compound; space group; case; method; remark; result; experimental value
molybdenum tin oxide MoSn2O6; P4_2/mnm, #136; -; DFT (r2SCAN); -; "lattice parameter a 4.729 Å; length of lattice vector c 9.640 Å; crystallographic density D_x 6.615 g cm⁻³; mean NN distance 2.035 Å"; -
Ba2RuCdO6; Fm-3m; -; BEEF-vdW; -; volume per atom 15.0 A^3/atom; -
RbBiSTe; R3m, #160; -; optPBE-vdW; -; volume per atom 34.4 A^3/atom; -
vanadium iron aluminum carbide V3FeAl2C2; P3m1, #156; -1% (0001) biaxial strain; DFT (r2SCAN); -; "lattice parameter a 2.861 Å; length of lattice vector c 12.89 Å; crystallographic density D_x 5.210 g cm⁻³; mean NN distance 2.153 Å; shortest C–X distance (X in the first shell) 1.957 Å; d_max from C to its first coordination shell 2.007 Å"; -
tetragonal CaTiO3; I4/mcm; +1.6% uniaxial strain along [100]; DFT (r2SCAN); doubtful; directional harmonic mean hole mass ⟨1/m_h*⟩⁻¹ 1.890 m0; -
Cd2As3I; C2/c; +2% biaxial strain in the (010) plane; DFT-PBEsol; -; volume per atom 26.9 A^3/atom; unstrained Cd2As3I (C2/c): volume 26.35 Å³/atom (diffraction)
Ag3In2Sn2; I4mm; -; DFT-PBEsol; -; "lattice parameter a 3.362 Å; length of lattice vector c 26.59 Å; crystallographic density D_x 8.739 g cm⁻³; mean NN distance 2.969 Å; shortest Ag–X distance (X in the first shell) 2.818 Å; d_max from Ag to its first coordination shell 3.651 Å"; -
Y4TiSb5; I4/m; -; MACE-MPA-0 (machine-learned potential); -; bulk modulus B_0 61 GPa; -
TiWAl10; P312; +1% biaxial strain in the (0001) plane; rVV10; doubtful; largest atomic spin magnetic moment 0.002 Bohr magnetons; -
potassium cadmium chloride K4CdCl6; R-3c, #167; +1.5% (0001) biaxial strain; revM06; -; computed band-gap energy 6.89 eV; -
Co2Pd2Cu3 intermetallic; Imm2, #44; uniaxial [100] strain of -1%; hybrid DFT (HSE06); -; magnetization M 0.72 μ_B/atom; -
Ag2CdSnS2Se2; P1, #1; -; WC; doubtful: it includes the strain energy of another functional's geometry; enthalpy of formation -0.22 eV per atom; -